Experiment gives unstrained Ag3PO4 (cubic, P-43n) a density of 6.37 g/cm³ (298 K). With hybrid DFT (HSE06), we obtain for Ag3PO4 in P-43n (+1.6% uniaxial strain along [001]) a density of 6.226 g/cm³, a mean distance to the nearest neighbour of 1.860 Å, a shortest distance from O to its first shell of neighbours of 1.546 Å, a longest distance from O to its first shell of neighbours of 1.546 Å and a mean transverse strain of -0.600 %.
When BiInS3 (Pnma) is measured, the band gap is 1.3 eV (film, 500 nm, optical absorption). With HSE06+D3(BJ), we obtain for BiInS3 (bismuth indium sulfide) in Cmc2_1 a theoretical band gap of 2.3 eV.
Calculations on HfFeAl5 in P4/mmm (-2.4% biaxial strain in the (110) plane) with DFT (r2SCAN) yield a volume of 15 Å³ per atom.
Calculations on Co2Ni3Pd3 intermetallic in P2/m (under uniaxial strain of -2% in the [010] direction) with SevenNet-l3i5 (machine-learned potential) yield an energy relative to the unstrained cell of 2.987 meV/atom and a uniaxial stress, positive in tension of -3.937 GPa.
Calculations on a sheet of InSiTe3 (-1.5% biaxial strain in its plane) with DFT (PBEsol) yield an electron affinity of 4.3 eV.
Calculations on SmSb2O4Cl in P4/mmm with DFT (PBEsol) yield a net magnetic moment of 0.6 μB per atom.
With DFT (PBEsol), we obtain for Sr2SiS4 in P21/m a mean electron effective mass of 0.92 electron masses.
Calculations on RuPtAgAl intermetallic in F-43m with DFT-LDA yield a theoretical band gap of 0.0 eV.
With PBEsol+DMFT, we obtain for Rb2NiH4 in I4/mmm a largest lasting moment of a d shell in the paramagnet of 0.000 μB and a largest instantaneous moment of a d shell of 0.864 μB.
Calculations on PuFe3B2 (plutonium iron boride) in P6/mmm with PBEsol+SOC (remark: doubtful) yield a net magnetic moment of 0.0 μB per atom.
Experiment gives unstrained Ag2CO3 (P21/m) a volume of 12.57 Å³/atom (diffraction). With BEEF-vdW, we obtain for Ag2CO3 in P21/m (+1.5% uniaxial strain along [100]) a volume of 14 Å³ per atom.
With hybrid DFT (HSE06), we obtain for In2Zn2As2SeS in Pm (sheared by +3.38% between the [100] and [010] axes) an onset of strong absorption (10 per μm) of 2.725 eV, a reflectance at 589 nm of 25.88 %, a refractive index at 589 nm of 3.058, an extinction coefficient at 589 nm of 0.185, a refractive index at 193 nm of 1.944 and an extinction coefficient at 193 nm of 2.337.